Computed values

With optB86b-vdW, we obtain for spinel ZnCr₂S₄ (space group #227) a formation enthalpy of -0.82 eV per atom.
With revTPSS, we obtain for layered perovskite Sr₂RuO₄ (space group #139) a cell length a of 3.869 Å and a c of 12.759 Å. Experiment gives it a = 3.887, c = 12.747 Å (diffraction).